| Crystal | Space group | System | Functional | Remark | Result | experiment |
|---|---|---|---|---|---|---|
| tetragonal strontium hafnate | - | Ca dopant on a Sr site (CaSr), 1 out of 6 | vdW-DF-cx | - | calculated max. energy gap near EF 4.147 eV; calculated energy of the lowest unoccupied state relative to the highest occupied state 4.147 eV | undoped SrHfO3 (cubic perovskite, Pm-3m): band gap = 6.1 eV |
| 3C-silicon carbide | - | - | HSE06@PBE | - | calculated max. energy gap near EF 2.253 eV; calculated energy of the lowest unoccupied state relative to the highest occupied state 2.253 eV | band gap = 2.36 eV (3C, 298 K) |
| Mg2CdZnO4 | P4/mmm, No. 123 | - | HSE06@PBE | - | calculated max. energy gap near EF 1.621 eV; calculated energy of the lowest unoccupied state relative to the highest occupied state 1.621 eV | - |
| Cs2MgZnF6 | Fm-3m, No. 225 | Sb dopant on a Zn site (SbZn), 1 out of 4 | PBEsol | - | calculated max. energy gap near EF 4.670 eV; calculated energy of the lowest unoccupied state relative to the highest occupied state 0.000 eV | - |
| InAlO3 | P63/mmc, No. 194 | P dopant on an O site (PO) (4-fold site), 1 out of 18 | PBE+D3(BJ) | - | calculated max. energy gap near EF 1.265 eV; calculated energy of the lowest unoccupied state relative to the highest occupied state 0.000 eV | - |
| Ba2H3NO6 | P-62m, No. 189 | - | HSE06 | - | calculated max. energy gap near EF 4.273 eV; calculated energy of the lowest unoccupied state relative to the highest occupied state 4.273 eV | - |
| MgCdZnO3 | P21/m, No. 11 | - | HSE06@PBE | - | calculated max. energy gap near EF 2.595 eV; calculated energy of the lowest unoccupied state relative to the highest occupied state 2.595 eV | - |
| HfSiC2 | Cm, No. 8 | Al dopant on a Si site (AlSi) (site 1 of 4), 1 out of 12 | TPSS | - | calculated max. energy gap near EF 0.690 eV; calculated energy of the lowest unoccupied state relative to the highest occupied state 0.000 eV | - |
| monoclinic sodium hydroxide | P21/m, No. 11 | F dopant on an O site (FO), 25% F-doped, under +0.75% (010) epitaxial strain | HSE06@PBE | doubtful | calculated max. energy gap near EF 2.359 eV | - |
| ZrTiSi2O8 | Pm, No. 6 | N dopant on an O site (NO) (site 5 of 6), N doping level: 12.5% | r2SCAN | - | calculated max. energy gap near EF 1.986 eV; calculated energy of the lowest unoccupied state relative to the highest occupied state 1.511 eV | - |
| spinel cadmium gallate | Fd-3m, No. 227 | - | r2SCAN | - | calculated max. energy gap near EF 2.299 eV; calculated energy of the lowest unoccupied state relative to the highest occupied state 2.299 eV | band gap = 3.5 eV (powder, diffuse reflectance) |
| benitoite (BaTiSi3O9) | - | - | PBEsol | - | calculated max. energy gap near EF 3.297 eV; calculated energy of the lowest unoccupied state relative to the highest occupied state 3.297 eV | - |